r2SCAN meta-GGA gives BaCrO4 (space group I4_1/a) (under 5 GPa) a directionally averaged hole effective mass (harmonic mean) of 2.127 m_e.

DFT (PBEsol) gives LiAcFeH6 (space group P3m1) (under uniaxial strain of -0.5% in the [0001] direction) (remark: doubtful) a directionally averaged hole effective mass (harmonic mean) of 6.123 m_e.

r2SCAN meta-GGA gives BeCdHgSe3 (space group P3m1) (biaxially strained by +1% in the (0001) plane, cell otherwise fixed) a directionally averaged hole effective mass (harmonic mean) of 0.210 m_e, an E_strain of 1.554 meV per atom and a mean biaxial stress (tension positive) of 1.097 GPa.

GAM gives B2Al2P3Sb (space group Cm) a directionally averaged hole effective mass (harmonic mean) of 0.287 m_e.

r2SCAN+D3(BJ) predicts that SnPtSSe3 (space group Pm) has a directionally averaged hole effective mass (harmonic mean) of 0.417 m_e, a Hill shear modulus of 25.41 GPa, a Young's modulus E in the Hill approximation of 63.21 GPa and a Poisson's ratio (Voigt–Reuss–Hill average) of 0.244.

DFT (PBEsol) gives MgPb3S4 (space group C2/m) (+1% biaxial strain in the (001) plane) a directionally averaged hole effective mass (harmonic mean) of 0.222 m_e, an E_strain of 1.504 meV per atom and a mean biaxial stress (tension positive) of 1.053 GPa.

WC predicts that NaNbO3 (space group Pm-3m) (remark: doubtful) has a directionally averaged hole effective mass (harmonic mean) of 1.592 m_e.

DFT (PBEsol) predicts that AgBr (space group P6_3mc) (under 3 GPa) has a directionally averaged hole effective mass (harmonic mean) of 0.415 m_e. Experimentally, AgBr (Fm-3m) at ambient pressure has a hole mass of 1.71 m_e (single crystal, polaron mass; one of two values from band anisotropy, cyclotron resonance).

LAK gives In3ScO6 (space group R-3) (at the lattice parameters of Y3ScO6) a directionally averaged hole effective mass (harmonic mean) of 2.432 m_e.

r2SCAN-L predicts that C10H4Br4N2 (space group Cc) (under 6 GPa) (remark: doubtful) has a directionally averaged hole effective mass (harmonic mean) of 2.260 m_e.

DFT (PBEsol) predicts that B2PAs (space group I-42d) has a directionally averaged hole effective mass (harmonic mean) of 0.261 m_e.

r2SCAN meta-GGA predicts that tetragonal CsPbBr3 (under biaxial strain of +2.4% in the (001) plane) has a directionally averaged hole effective mass (harmonic mean) of 0.234 m_e, an E_strain of 4.664 meV per atom and a mean biaxial stress (tension positive) of 0.784 GPa. Experimentally, unstrained CsPbBr3 (Pnma) has a hole mass of 0.26 m_e (angle-resolved photoelectron spectroscopy).

optB88-vdW predicts that NbS2H (space group R3m) has a directionally averaged hole effective mass (harmonic mean) of 0.910 m_e.

HSE06+D3(BJ) predicts that C6H4Br2O2Se (space group Pc) (at 0.5 GPa) (remark: doubtful) has a directionally averaged hole effective mass (harmonic mean) of 4.318 m_e.

GLLB-SC predicts that C2HgN2Se2 (space group C2/m) has a directionally averaged hole effective mass (harmonic mean) of 1.239 m_e.

DFT (PBEsol) gives Na2LaYSe4 (space group P2/m) a directionally averaged hole effective mass (harmonic mean) of 0.508 m_e.